- SnGe6Pb in Pm, biaxial ε∥ = +1%, (100) plane: GGA-PBE lattice constant a 7.380 Å, lattice constant b 4.310 Å, lattice constant c 7.526 Å, density 5.612 g/cm³, mean distance to the nearest neighbour 2.569 Å, shortest distance from Pb to its first shell of neighbours 2.710 Å
- BaTiO3 (barium titanium oxide) in Amm2, biaxial ε∥ = -1.2%, (100) plane: SevenNet-l3i5 (machine-learned potential) volume 13.4 Å³ per atom; vs experimental value: unstrained BaTiO3 (Amm2): volume 12.87 Å³/atom (diffraction)
- ScBiFe2O6 in R3: GGA-PBEsol (remark: doubtful) electron effective mass 4.02 electron masses
- Cu2NiAs2O7 in C2/c: PBE+U formation energy -1.28 eV per atom
- Rb2VPAs in Immm: r²SCAN magnetic moment 0.38 μB per atom
- MoGa in P4/mmm, at a pressure of 3 GPa: PW91 calculated band gap 0.00 eV
- Ni7Ru in Im-3m, on the lattice of Fe7Ru: DFT-LDA calculated band gap 0.00 eV
- AuGe2 in Fm-3m: MS2 volume 19.8 Å³ per atom
- PtPd2Ni3Si3 in Amm2: WC calculated band gap 0.00 eV
- wurtzite indium(III) arsenide in P6_3mc: PET-OMat-S (machine-learned potential) elastic constant C44 21.41 GPa
- Ta2Nb4O15 in Cm: GGA-PBEsol (remark: doubtful) electron effective mass 1.46 electron masses
- zinc-blende AlAs in F-43m, +2% biaxial strain in the (111) plane: GGA-PBEsol energy relative to the unstrained cell 8.697 meV/atom, mean in-plane stress, positive in tension 2.969 GPa
- PbSnHf2O6 in P4/mmm: TASK calculated smallest direct gap 3.289 eV
- h-boron nitride in P6_3/mmc, uniaxially strained by +3% along [1-100], zero transverse strain: GW (G0W0 from PBE) calculated smallest direct gap 4.910 eV; vs experimental value: BN (hexagonal (layered), P63/mmc): smallest direct gap 6.42 eV (film, 300 K, photocurrent excitation spectroscopy)
- ordered ZnSn0.25Ge0.25Si0.5N2 in P1: HSE06@PBE calculated smallest direct gap 3.291 eV
- hexagonal Mg2Ni, biaxial ε∥ = +1.2%, (10-10) plane: DFT-LDA density of states within about 0.4 eV of the Fermi level 0.507 states/eV per atom
- Au2CuInSn4 in P2/m: MACE-MPA-0 (machine-learned potential) (remark: without LO-TO splitting) highest zone-center phonon 166 cm⁻¹
- GaVO4 (gallium orthovanadate) in Cmmm, at a pressure of 15 GPa: GGA-PBE calculated band gap 0.40 eV
- CaMgH4 in P21/m, -1.5% biaxial strain in the (010) plane: PET-OMat-S (machine-learned potential) (remark: without LO-TO splitting) highest zone-center phonon 1377 cm⁻¹
- Pb2NbWO6 in P4/mmm, at a pressure of 8 GPa: GGA-PBE volume 12.9 Å³ per atom
- NbSiC2 in P3m1: GGA-PBEsol lattice constant a 3.188 Å, lattice constant c 16.50 Å, density 4.975 g/cm³, mean distance to the nearest neighbour 1.957 Å, shortest distance from Nb to its first shell of neighbours 2.040 Å, longest distance from Nb to its first shell of neighbours 2.159 Å
- ordered Mg0.5Zn0.5O in P3m1: revPBE+D3(BJ) calculated band gap 1.88 eV; vs experimental value: Mg0.5Zn0.5O (alloy): band gap 4.5 eV (film, metastable solid solution)
- rock-salt MgSe in Fm-3m: GW (G0W0 from PBE) calculated band gap 2.84 eV; vs experimental value: MgSe (zinc blende, F-43m): band gap 4.05 eV (300 K)
- GaSbTe3 in Cc: SevenNet-l3i5 (machine-learned potential) (remark: without LO-TO splitting) highest zone-center phonon 190 cm⁻¹